| crystal | space group | system | theory | remark | result | experimental value |
|---|---|---|---|---|---|---|
| CuRhSiS4 | Imma | Ir substituting for Rh, 1 in 4 | evGW0@r2SCAN | - | calculated largest eigenvalue gap in the neighborhood of the Fermi level 1.640 eV; calculated E_gap (HOMO-LUMO) 1.640 eV | - |
| stannite Cu2CdGeSe4 | I-42m | Sb substituting for Cd, 1 in 5 | r2SCAN0 | doubtful | calculated largest eigenvalue gap in the neighborhood of the Fermi level 1.650 eV | undoped Cu2CdGeSe4 (α, stannite type, I-42m): band gap = 1.2 eV |
| cubic BN | - | Ni_B, 1/27 substitution | HSE06 | doubtful | calculated largest eigenvalue gap in the neighborhood of the Fermi level 2.268 eV | undoped BN (cubic, F-43m): band gap = 6.0 eV (uncertainty 0.5 eV, X-ray emission spectra) |
| Ba2HfSe4 | P21/m | - | ωB97X | - | calculated largest eigenvalue gap in the neighborhood of the Fermi level 7.749 eV; calculated E_gap (HOMO-LUMO) 7.749 eV | - |
| ordered Mg0.625Zn0.375O | Pm | - | sX-LDA | - | calculated largest eigenvalue gap in the neighborhood of the Fermi level 4.582 eV; calculated E_gap (HOMO-LUMO) 4.582 eV | - |
| zircon-type HfSiO4 | - | Ag_Hf, 1/6 substitution | HSE06 | doubtful: the moment doesn't fit the electron count, so bands are partly filled on this k-mesh | calculated largest eigenvalue gap in the neighborhood of the Fermi level 4.686 eV; calculated E_gap (HOMO-LUMO) 0.000 eV; total magnetization of the cell 1.5 Bohr magnetons; maximum local spin moment 0.213 Bohr magnetons | undoped HfSiO4 (amorphous): band gap = 6.0 eV |
| Ga3P2As | C2/m | Sb_As, 1/6 substitution | DD-RSH-CAM | - | calculated largest eigenvalue gap in the neighborhood of the Fermi level 0.968 eV; calculated E_gap (HOMO-LUMO) 0.968 eV | - |
| chalcopyrite CdSiP2 | - | B_Si, 6.25% B doping | r2SCAN+rVV10+SOC | - | calculated largest eigenvalue gap in the neighborhood of the Fermi level 1.496 eV; calculated E_gap (HOMO-LUMO) 0.000 eV | undoped CdSiP2 (I-42d): band gap = 2.2 eV |